Simulation summary

With HSE06@PBE, we obtain for Ba3SrTa2O9 [P63/mmc] (-2.4% biaxial strain in the (10-10) plane) a theoretical smallest direct gap of 5.588 eV.
Calculations on La2ScAlO6 [P4/mmm] with r2SCAN yield a hole mass (harmonic mean over directions) of 0.775 m_e.
With r2SCAN, we obtain for Y3Si6N11 [P4bm] a volume of 12 Å³ per atom.
Calculations on SbBN2 [R3m] with r2SCAN yield a volume of 11 Å³ per atom.
With PBEsol, we obtain for a sheet of VTe2 a lattice constant a of 3.501 Å, a mean distance to the nearest neighbour of 2.667 Å and a height between the outermost atoms of 3.481 Å.
Calculations on Pb2ZrTaO6 [P4/mmm] (at 12 GPa) with LAK yield a theoretical band gap of 0.0 eV.
With PBE, we obtain for ordered GaP0.5As0.5 [P3m1] a volume of 22 Å³ per atom.
With PBE, we obtain for HfSi2N4 [Cc] (-3.6% uniaxial strain along [100]) a hole mass (harmonic mean over directions) of 2.062 m_e, an energy relative to the unstrained cell of 12.13 meV/atom and a uniaxial stress, positive in tension of -10.00 GPa.
In the lab, BAs (F-43m) shows a highest zone-centre phonon of 698 cm⁻¹ (zinc blende, single crystal, 294 K, Raman spectroscopy). With PBEsol, we obtain for cubic boron arsenide [F-43m] (remark: without LO-TO splitting) a highest zone-center phonon of 691 cm⁻¹.
Calculations on GaB3PSb2As [Pm] with LDA yield a density of states within about 0.2 eV of the Fermi level of 0.141 states/eV per atom.
Calculations on RbBiO2 [C2/c] with MACE-MPA-0 (machine-learned potential) yield a formation energy of -1.5 eV per atom.
With PBE, we obtain for ordered Ga0.875Al0.125N [P3m1] a theoretical band gap of 2.2 eV.